DFT results

Q: What does DFT (PBEsol) give for face-centered cubic nickel (-0.75% strain applied along the [110] axis)?
A: The volume is 10.4 Å³/atom.
In the lab, unstrained Ni (Fm-3m) shows a volume of 10.94 Å³/atom (diffraction).

Q: What does r2SCAN meta-GGA give for aluminum orthoniobate (Cmmm, #65) (+3% strain applied along the [001] axis)?
A: The volume is 10.6 Å³/atom.